orthorhombic Hf3Nb5N8 (Fmm2) by PBE (remark: doubtful: it includes the strain energy of another functional's geometry) => formation energy -1.5 eV per atom
NiPt (R-3m), on the lattice of NiCu by AM05 => density of states within about 0.2 eV of the Fermi level 1.392 states/eV per atom, mean Fermi velocity 3.724 10⁵ m/s, spin polarisation near the Fermi level -44.12 %, largest spin moment on one atom 0.548 μB; vs experiment: unstrained Ni0.5Pt0.5 (alloy, Fm-3m): ordered moment 0.28 μB (for Ni, magnetic diffuse neutron scattering)
tetragonal barium iron niobate (P4/mmm) by MACE-MPA-0 (machine-learned potential) (remark: not the ground state) => elastic constant C44 82.07 GPa, Poisson's ratio (Hill average) 0.264, longitudinal speed of sound in a polycrystal 6.258 km/s, transverse speed of sound in a polycrystal 3.546 km/s, elastic Debye temperature 487.3 K
orthorhombic GdYGe2 (Amm2), (100) biaxial strain, ε = -0.5% by PBEsol => lattice constant a 3.932 Å, lattice constant b 4.252 Å, lattice constant c 10.61 Å, density 7.328 g/cm³, mean distance to the nearest neighbour 2.798 Å, shortest distance from Gd to its first shell of neighbours 2.939 Å
cubic barium zirconate (Pm-3m), (111) biaxial strain, ε = +2% by HSE06@PBE => calculated smallest direct gap 4.951 eV; vs experiment: unstrained BaZrO3 (cubic perovskite, Pm-3m): smallest direct gap 4.89 eV (UV-visible transmittance)
trigonal Ti3ReS5Se3 (P3m1) by PBE+D3(BJ) => density of states within about 0.4 eV of the Fermi level 0.469 states/eV per atom
hexagonal Nd5Co21B4 (P6/mmm) by PBE => volume 13 Å³ per atom; vs experiment: volume 13.25 Å³/atom (diffraction)
Cu2CoSnSe4 (C2), +3% biaxial strain in the (001) plane by HSE06 => largest spin moment on one atom 2.515 μB
Ga2TeSe (P63mc), +3% biaxial strain in the (0001) plane by PBE+D3(BJ) => volume 28 Å³ per atom
monoclinic Hf3GeO8 (P2/m), 3 GPa by PBEsol => hole mass (harmonic mean over directions) 1.738 m_e
In3GaP4 (P-4m2), +1.6% biaxial strain in the (001) plane by MACE-MPA-0+D3(BJ) (machine-learned potential) => lowest optical phonon at the zone centre (negative if imaginary) 63.81 cm⁻¹
tetragonal niobium phosphide (I41md), (100) biaxial strain, ε = -1.5% by PET-MAD-S 1.6+D3(BJ) (machine-learned potential) => volume 15 Å³ per atom
Ti2CSi (R-3m) by PET-OMat-S (machine-learned potential) => elastic constant C44 71.05 GPa, Poisson's ratio (Hill average) 0.279, longitudinal speed of sound in a polycrystal 7.879 km/s, transverse speed of sound in a polycrystal 4.362 km/s, elastic Debye temperature 613.7 K
AgZn3B (P6/mmm), at 6 GPa by PET-MAD-S 1.6 (machine-learned potential) => volume 13 Å³ per atom
orthorhombic VNbO4 (Cmmm) by PBEsol => density 5.323 g/cm³, mean distance to the nearest neighbour 1.979 Å, lattice constant a 6.571 Å, lattice constant b 6.661 Å, lattice constant c 2.962 Å, shortest distance from V to another atom 1.970 Å
rhombohedral In2Ga2AlN5 (R3m) by SevenNet-0 (machine-learned potential) (remark: without LO-TO splitting) => highest zone-center phonon 628 cm⁻¹
monoclinic SnSiCO6 (P2) by PBE => electron effective mass 0.71 electron masses
orthorhombic AlBN2 (Pmma), 1.5 GPa by rev-vdW-DF2 => longest distance from N to its first shell of neighbours 1.538 Å, change in volume -4.694 %
anhydrite (calcium sulfate) (Cmcm), -4.5% equibiaxial strain in (010), other strain components zero by HSE06@PBE => calculated smallest direct gap 9.106 eV
MoSeTe, ultrathin sheet, uniaxially strained by -1.5% along a shortest lattice vector by PBE => energy relative to the unstrained cell 2.453 meV/atom, uniaxial stress, positive in tension -1.465 N/m
orthorhombic CdB4Si (Pmmm) by LDA (remark: doubtful: it includes the strain energy of another functional's geometry) => formation energy 0.5 eV per atom
rhombohedral InBPSb (R3m), 3 GPa by MACE-MPA-0 (machine-learned potential) => bulk modulus 85 GPa
orthorhombic WMo3S8 (Imm2), (010) biaxial strain, ε = -1.5% by PBE+D3(BJ) => longest distance from Mo to its first shell of neighbours 2.396 Å, strain normal to the (010) plane 0.531 %
monoclinic SnGeSe2 (P21/m) by PBE+SOC => hole mass (harmonic mean over directions) 0.246 m_e
Pb2SeTe (C2/m), C2/m order by PBE => volume 33 Å³ per atom
SrPbZrTiO6 (I-4) by WC (remark: doubtful: it includes the strain energy of another functional's geometry) => formation energy -2.9 eV per atom
tetragonal iron(II) selenide (P4/nmm) by LDA (remark: doubtful) => formation energy -0.3 eV per atom; vs experiment: formation enthalpy -75.3 kJ/mol (298 K)
trigonal YScGaN3 (P3m1), uniaxial strain ∥ [11-20]: +1% by PBEsol => volume 12 Å³ per atom
hexagonal GeC3 (P-6m2) by revPBE+D3(BJ) => volume 12 Å³ per atom
trigonal Cd2MgF6 (P-3m1) by WC => electron effective mass 0.45 electron masses
orthorhombic zirconium germanate (Cmmm) by GW (G0W0@PBEsol) => calculated band gap 3.0 eV
GaTiO3 (R-3) by PBEsol => density of states within about 0.2 eV of the Fermi level 0.586 states/eV per atom